Ga₂AlAs₃ (010) [No. 44], 18.1 Å thick film
functional: PBE
calculated band gap: 0.87 eV

NbTa₂Si₆ [No. 21]
functional: LAK
average DOS within approximately ±0.4 eV of the Fermi level: 0.281 states/eV per atom

PbHg2Sn2S5 [I4/mmm]
functional: PET-OMat-S (machine-learned potential)
remark: doubtful: the cell's symmetry or starting geometry may have kept it from a lower structure
mean atomic volume: 24.1 Å³ per atom

CrCoCu [No. 44]
functional: MACE-MPA-0 (machine-learned potential)
remark: doubtful: it relaxed to a cell whose proportions differ from the given one's by over 8%
mean atomic volume: 11.4 Å³ per atom

HfPtSSe₃ [No. 8], 2D sheet, 1-layer-thick film
functional: HSEsol
calculated band gap: 1.25 eV

ordered MoS₁.₅Se₀.₅ [No. 164], phosphorus substitutional on sulfur (PS) (site 1 of 3), 1 in every 18 substituted
functional: SCAN
remark: doubtful
total magnetic moment per cell: 0.223 Bohr magnetons
maximum site-projected spin moment: 0.039 Bohr magnetons

LaIrSi₃ [No. 107], neutral oxygen interstitial (Oᵢ), 25 atoms per supercell, pure elements as reference
functional: SevenNet-l3i5 (machine-learned potential)
defect formation energy: -2.29 eV

orthorhombic ruthenium diboride, neutral boron vacancy (VB), supercell of 24 atoms
functional: revTPSS
average DOS within approximately ±0.4 eV of the Fermi level: 0.212 states/eV per atom

InAl₄P₃As₂ (010) [No. 8], 4.0 Å thick film
functional: PBE+D4
electron affinity χ: 3.83 eV

ordered Sn₀.₂Si₀.₈C [No. 44], neutral silicon on the carbon site (SiC) (next to 3 Si), supercell of 30 atoms
functional: HSE06@PBE
calculated max. energy gap near EF: 1.265 eV
calculated HOMO-LUMO gap: 1.265 eV

Li2ScInO4 [I-4m2]
functional: r2SCAN
lowest zone-centre optic mode frequency (negative when imaginary): 133.6 cm-1

CuGaSTe [R3m], neutral Te-on-S antisite, 28-atom cell, from the pure elements
functional: SevenNet-0 (machine-learned potential)
defect formation energy: 0.34 eV

RhCo₂ [No. 156]
functional: PBEsol
formation energy: 0.07 eV per atom

zirconium diselenide (100) [No. 29], 10.0 Å thick film
functional: PBEsol
electron affinity χ: 3.31 eV
experimental value: ZrSe2 (P-3m1): electron affinity = 5.02 eV ((001) face, photoemission threshold minus known band gap)

HfZrP₂Cl₂, 2D sheet
functional: HSE06@PBE
remark: doubtful: the step to a band edge, which was taken from another method's bands, may not hold here
calculated band gap: 1.99 eV

HfZr₂Se₆ [No. 148], 2D sheet, 3 layers thick
functional: r2SCAN+D3(BJ)
cleaving energy: 0.36 J/m²